DFT results

Fr$_2$KPuBr$_6$ (space group #225)
functional: r²SCAN+rVV10 shifted to the HSE06 gap
long-wavelength refractive index: 1.65
electronic dielectric constant: 2.72
real refractive index (589 nm): 1.67
Abbe value: 47
direct absorption onset at α = 1 μm⁻¹: 3.89 eV
calculated onset–gap separation (E$_{onset}$ − E$_{gap}$): 0.35 eV

HgBeTe2 (space group Pmc21)
functional: r²SCAN+rVV10
nearest-neighbour Be–Te distance: 2.43 angstrom
nearest-neighbour Hg–Te distance: 2.80 angstrom

Cu$_3$ReCl$_2$F$_6$ (space group #12)
functional: r²SCAN+rVV10
number of 2p electrons per fluorine atom in filled states: 5.6
normalized first moment of the occupied F 2p projected density of states about E$_F$: -6.13 eV

CaPd$_4$Ag (space group #216)
functional: r²SCAN
principal EFG component V$_{zz}$ at the Ca site: 0.00 ×10²¹ V/m²
principal EFG component V$_{zz}$ at the Pd site: -3.85 ×10²¹ V/m²
EFG asymmetry parameter η at the Pd site: 0.00
magnitude of C$_Q$(Pd): 61.5 MHz
highest ν$_{NQR}$(Pd): 18.4 MHz
principal EFG component V$_{zz}$ at the Ag site: 0.00 ×10²¹ V/m²

BiSbTe$_3$ (space group #160)
functional: r²SCAN+rVV10
incompressibility: 30 GPa

silicon monophosphide (SiP) (space group #166)
functional: r²SCAN+rVV10
cell volume per atom: 20 A^3/atom
measured: SiP (Cmc21): volume = 20.64 Å³/atom (293 K, diffraction)

Ra$_4$AcMn$_3$O$_{12}$ (space group #166)
functional: r²SCAN+U
ΔH$_f$: -2.6 eV atom⁻¹

C$_{32}$H$_{36}$N$_2$O$_4$S$_2$ (space group #2)
functional: HSE06
calculated band gap: 2.7 eV